Simulation summary

| Compound | Symmetry | System | experimental value | Method | Work function [eV] |
|---|---|---|---|---|---|
| SbNbTe4 | No. 31 | 2D sheet, 2-layer stack | - | PBE+D3(BJ) | 4.36 |
| (1 0 0) ε-Ti2N surface | - | thickness t = 9.8 Å | - | PBE | 2.99 |
| (1 1 1) L12 Fe3Pt surface | - | thickness t = 4.3 Å | - | PBE | 4.76 |
| (1 1 0) bcc Fe surface | No. 229 | thickness t = 17.7 Å | work function = 5.12 eV ((110) face) | PBEsol | 4.96 |
| TiSi | - | (010) slab, ≈9 Å thick, Si → Cu substitution at the outermost Si sites | - | LDA | 4.17 |
| (1 0 0) GaSb surface | No. 119 | thickness t = 16.6 Å | GaSb (F-43m): work function = 4 eV (single crystal, (100) face, p-type) | PBEsol | 4.18 |
| silver subfluoride (Ag2F) | P-3m1 | (11-20) surface, 7.6 Å film | - | PBE | 4.40 |
| (1 1 0) zinc-blende GaBi surface | No. 216 | thickness t = 6.8 Å | - | PBE+D3(BJ) | 4.24 |
| Na3Sn | - | (100) film, about 10 Å thick, with Cd for the outermost Na | - | PBEsol | 3.31 |
| (1 0 0) B19 MoIr surface | - | thickness t = 13.4 Å | - | PBE | 4.78 |
| (1 0 0) CoCrSi2 surface | No. 4 | thickness t = 13.7 Å | - | PBE | 4.72 |
| (1 1 0) Li2IrGa surface | No. 216 | thickness t = 4.2 Å | - | PBEsol | 3.47 |